Mg4BiAsN6 in #8 by DFT-PBEsol → computed band-gap energy 1.21 eV
ordered Mg0.75Zn0.25Se in #166 by DFT-HSE06 → computed band-gap energy 1.75 eV
CsCl-type H4NF, +1.5% [110]/[001] shear strain by AK13 → computed band-gap energy 8.70 eV
Bi2O2Se in #139, biaxially strained by +3% in the (100) plane by HISS → computed band-gap energy 1.20 eV
CuAgSe4O10 in #2 by HSE06+D3(BJ) → computed band-gap energy 1.77 eV
GeSb2S2Te2 in #160, +1.2% [11-20]/[0001] shear strain by r2SCAN0 → computed band-gap energy 0.43 eV
ordered In0.4Ga0.6Sb0.6As0.4 in #160 by rev-vdW-DF2 → computed band-gap energy 0.00 eV
KCaP in #189 by optB88-vdW → computed band-gap energy 0.62 eV
AgI in #225 by DFT-HSE06 → computed band-gap energy 1.83 eV [measured: AgI (phase not stated): band gap 2.8 eV (298 K)]
scheelite LaNbO4, uniaxial strain ε = +3% along [001] by HISS+SOC → computed band-gap energy 6.58 eV [measured: LaNbO4 (C2/c): optical gap 4.35 eV (from a fit that allows for excitons, at an unstated temperature, by diffuse reflectance, on a powder)]
ordered LaI0.5Br2.5 in #8 by DD-RSH-CAM → computed band-gap energy 4.45 eV
Cs2KRhH6 in Fm-3m by DFT-r2SCAN → computed band-gap energy 2.97 eV
MgAuAs in #186 by DFT-HSE06 → computed band-gap energy 0.00 eV
SrMg2Zr2O7 in #44, same cell size and shape as SrMg2Ti2O7 by DD-RSH-CAM → computed band-gap energy 6.62 eV
CaAuZn2Si in #107 by HSE12s → computed band-gap energy 0.00 eV
Al8NP7 in #115 by DFT-HSE06 → computed band-gap energy 1.63 eV
W, ε = +2.25% along [110], all other strain components zero by MS2 → computed band-gap energy 0.00 eV [measured: unstrained W (Im-3m): band gap 0 eV (a metal, no gap)]
LuTaC2 in #166 by DFT (LDA) → computed band-gap energy 0.00 eV
Sn3Pb5O12 in P1 by r2SCAN+SOC → computed band-gap energy 1.10 eV
TiTa2Nb5 in I4/mmm, on the lattice of TiTa2W5 by WC → computed band-gap energy 0.00 eV
Cs2Ga2Bi2O in #12 by SCAN+rVV10 → computed band-gap energy 0.19 eV
NaCu3O2 in #164 by DFT-HSE06 → computed band-gap energy 2.39 eV
TaNb5V4 in Amm2 by HSE12 (remark: doubtful: it relaxed to a cell whose proportions differ from the given one's by over 8%) → computed band-gap energy 0.00 eV
SrMgAg2 in #166 by r2SCAN+SOC → computed band-gap energy 0.00 eV